1. lanarkite (Pb2SO5): DFT (r2SCAN) volume 15.7 Å³/atom [lab value: volume 15.39 Å³/atom (diffraction)]